4H-SiC [#186], starting from the P63mc structure by LDA => energy relative to the P3m1 phase -806.6 meV atom⁻¹
SiGe [Iba2], +1.2% biaxial strain in the (001) plane by MACE-MPA-0 (machine-learned potential) => cell volume per atom 20.1 Å³ per atom
ScCu4Al8 [#139] by PBE => formation energy from the elements -0.28 eV per atom
ordered In0.6Al0.4P [#160] by PBE => me* 0.10 m₀
BaPbHf2O6 [#123] by PBEsol => formation energy from the elements -3.08 eV per atom
ordered Ta0.5Nb0.5C [#166], [1-100] axis strained uniaxially by -1.5% by PBEsol => length of lattice vector a 3.110 angstrom, lattice parameter c 15.48 angstrom, ρ 11.34 g/cm3, nearest-neighbor distance averaged over all atoms 2.205 angstrom, minimum first-shell distance around Nb 2.218 angstrom, maximum first-shell bond length around niobium 2.231 angstrom
ScNbO4 [#115] by PBE => lowest zone-center optical phonon frequency (negative if imaginary) -147.5 cm-1, direction-averaged optical dielectric constant 6.787, direction-averaged n(0) 2.605, birefringence (ne − no) -0.419
rhombohedral Al4C3 [R-3m] by PBE => formation energy from the elements -0.12 eV per atom; vs observed: formation enthalpy = -209 kJ/mol (298 K)
GeSi3 [Pm], -3% biaxial strain in the (001) plane by PBE => length of lattice vector a 6.577 angstrom, unit cell dimension b 3.806 angstrom, lattice parameter c 9.719 angstrom, ρ 3.212 g/cm3, nearest-neighbor distance averaged over all atoms 2.339 angstrom, minimum first-shell distance around Ge 2.366 angstrom
stannite Ag2ZnSiS4 by r²SCAN => ρ 4.381 g/cm3, nearest-neighbor distance averaged over all atoms 2.269 angstrom, length of lattice vector a 5.254 angstrom, lattice parameter c 12.01 angstrom, average distance from the Si site to its 4 nearest neighbors 2.141 angstrom; vs observed: Ag2ZnSiS4 (monoclinic, Pc): density = 4.366 g/cm³ (calculated from X-ray cell)
Cs2CuO2 [#139] by PBEsol => net magnetic moment μ 0.20 μB/atom
TiNiAl2 [#156] by SevenNet-l3i5 (machine-learned potential) => modulus of rigidity (Hill average) 22.80 GPa, Young's modulus (Voigt–Reuss–Hill average) 64.14 GPa, C11 116.1 GPa, C12 98.04 GPa, C13 111.8 GPa, C33 222.4 GPa
FePI [Pmn21], -1% uniaxial strain along [010] by GW (G0W0@PBE) => calculated E_gap 0.69 eV
2H-AgInO2 by LDA (remark: doubtful) => harmonic average of the effective mass of holes over crystal directions 1.666 m₀
chalcopyrite CuGaSe2, [110] axis strained uniaxially by +0.5% by MACE-MPA-0 (machine-learned potential) (remark: without LO-TO splitting) => highest Γ-point phonon frequency 222 cm-1; vs observed: unstrained CuGaSe2 (chalcopyrite, I-42d): highest zone-centre phonon = 273 cm⁻¹ (single crystal, E mode, Raman)
W3MoS8 [Pmm2], -1.5% biaxial strain in the (010) plane by PBE+D3(BJ) => length of lattice vector a 3.105 angstrom, unit cell dimension b 12.18 angstrom, lattice parameter c 5.379 angstrom, ρ 7.380 g/cm3, nearest-neighbor distance averaged over all atoms 2.395 angstrom, minimum first-shell distance around W 2.391 angstrom
CdSn2GeO4 [#8], in the unit cell of MgSn2GeO4 by rev-vdW-DF2 => harmonic average of the effective mass of holes over crystal directions 1.668 m₀
Hf7ZrC8 [C2/m], at 2.5 GPa by PBEsol => calculated E_gap 0.00 eV
Ga4C [#215], at 4 GPa by RPBE => DOS within ~0.2 eV of EF 0.315 states/eV per atom
Pd2Ni2SiGe3 [#6], +2% (001) biaxial strain by SevenNet-l3i5 (machine-learned potential) => E(ε) − E(0) 2.169 meV atom⁻¹, average in-plane stress (tensile positive) 1.129 GPa
TiCr2Ga6 [#21] by PBE => net magnetic moment μ 0.58 μB/atom
Bi2Se [#164], (10-10) in-plane biaxial strain of +3%, no out-of-plane cell relaxation by revPBE => calculated E_gap 0.00 eV
SrSi2 [#164] by RPBE => formation energy from the elements -0.32 eV per atom; vs observed: SrSi2 (I41/amd): formation enthalpy = -120.9 kJ/mol (298 K, Knudsen effusion mass spectrometry and weight loss)
Fe [#229], starting from orthorhombic Fmmm by MEAM (force field) => cell volume per atom 11.7 Å³ per atom; vs observed: volume = 11.76 Å³/atom (298 K, diffraction)
B2 RhAl, at 15 GPa by PBEsol => DOS within ~0.2 eV of EF 0.235 states/eV per atom, average band velocity magnitude at EF 6.198 10⁵ m/s
CoPdNi2Ge4 [#6] by MACE-MPA-0 (machine-learned potential) => cell volume per atom 14.3 Å³ per atom
monoclinic HfO2 by vdW-DF-cx => me* 1.41 m₀
KBiO2 [#166] by WC => harmonic average of the effective mass of holes over crystal directions 2.246 m₀
double perovskite Cs2CuBiCl6 [Fm-3m] by HSE06 => calculated minimum direct band gap 3.128 eV
ordered Rb0.5K0.5Cl [#123], [100] axis strained uniaxially by +1.5% by PBE+D3(BJ) => static k value 5.4
rhombohedral GeTe by LDA => cell volume per atom 26.1 Å³ per atom; vs observed: GeTe (Fm-3m): volume = 26.81 Å³/atom (diffraction)
ordered Hf0.5Ti0.5O2 [#115], at 6 GPa by HSE06 => calculated E_gap 3.99 eV; vs observed: Hf0.5Ti0.5O2 (orthorhombic, Pbcn): optical gap = 3.42 eV (nanostructure, nanocrystalline sputtered film, allowed indirect transition, optical transmission)